Ta$_{10}$Ga$_6$C in P$\bar{3}$1m, neutral oxygen in an interstitial position, 34-atom cell
functional: r2SCAN+D3(BJ)
mean density of states in a window of roughly ±0.4 eV centred on E$_F$: 0.311 states/eV per atom

Zr$_2$Ta$_3$Ge$_4$ in P2$_1$/c
functional: PBEsol
formation energy: -0.70 eV per atom

Pt$_2$Pd$_3$Cu(110) surface in P4/mmm, 7.8 Å film
functional: r2SCAN+SOC
mean density of states in a window of roughly ±0.2 eV centred on E$_F$: 1.197 states/eV per atom

double perovskite MgLa$_2$IrO$_6$
functional: r2SCAN+D3(BJ)
mean density of states in a window of roughly ±0.4 eV centred on E$_F$: 0.318 states/eV per atom
DOS spin polarization near E$_F$: -59.88 %
largest local spin magnetic moment μ$_{spin}$: 0.531 μ_B
measured: ordered moment 0.6 μB (for Ir, new refinement of earlier neutron powder data)

1T-TiSe2 in P-3m1, Mo substituting for Ti, 1 in 9
functional: vdW-DF-C09
remark: doubtful: it includes the strain energy of another functional's geometry
energy of substitution: 2.61 eV

Ca$_2$SnTe$_3$ in Immm
functional: LDA
remark: doubtful: it includes the strain energy of another functional's geometry
formation energy: -1.19 eV per atom

Fe$_2$Co$_3$ in I4/mmm
functional: PBEsol+DMFT
highest long-lived on-site d-electron moment in the paramagnetic (PM) phase: 2.240 μ_B
max. d-shell μ$_{inst}$: 2.578 μ_B

Hf$_2$ZrVS$_8$ in P2/m, phosphorus atom occupying a sulfur lattice site (next to 2 Hf and 1 V), 1 in 16
functional: r2SCAN+D3(BJ)
mean density of states in a window of roughly ±0.4 eV centred on E$_F$: 0.152 states/eV per atom
DOS spin polarization near E$_F$: 50.15 %
total spin magnetic moment of the cell: 1.004 μ_B
largest local spin magnetic moment μ$_{spin}$: 1.135 μ_B

BeZnS$_2$(010) surface in Cm, 9.0 Å film
functional: PBEsol
surface formation energy: 0.59 J m⁻²

anatase TiO$_2$(101) surface, 14.0 Å film
functional: TASK
ionization potential: 7.75 eV
measured: ionisation energy 8.07 eV ((101) face, photoelectron spectroscopy)

Ca$_3$Cu$_7$Ga$_2$ in C2/m, neutral copper antisite on the gallium site, 36-atom cell
functional: SCAN+rVV10
mean density of states in a window of roughly ±0.4 eV centred on E$_F$: 0.446 states/eV per atom

ordered In$_2$S$_{0.5}$SeTe$_{1.5}$ in Cm, bismuth atom occupying a tellurium lattice site (site 1 of 3), 1 in 9
functional: rVV10
mean density of states in a window of roughly ±0.4 eV centred on E$_F$: 0.321 states/eV per atom

NbRh, thin (001)-oriented layer, about 11 Å thick
functional: BLYP
vacuum work function: 3.98 eV

Y$_2$ZrN$_3$ in I4/mmm, lanthanum atom occupying an yttrium lattice site, 1 in 10
functional: r2SCAN
mean density of states in a window of roughly ±0.4 eV centred on E$_F$: 0.191 states/eV per atom

K$_2$ScBiTe$_4$ in P2/m, iodine atom occupying a tellurium lattice site (next to 2 Bi, 3 K and 1 Sc), 1 in 16
functional: HSE06
calculated max. energy gap near E$_F$: 1.969 eV
calculated HOMO-LUMO energy gap ΔE$_{HL}$: 0.000 eV

ScZrIn in P6$_3$/mmc, lead atom occupying an indium lattice site, 1 in 12
functional: PBEsol
remark: doubtful: the cells may differ in a second way, such as a distortion that only some of them made, so their differences needn't come from the stated change
mean density of states in a window of roughly ±0.4 eV centred on E$_F$: 1.191 states/eV per atom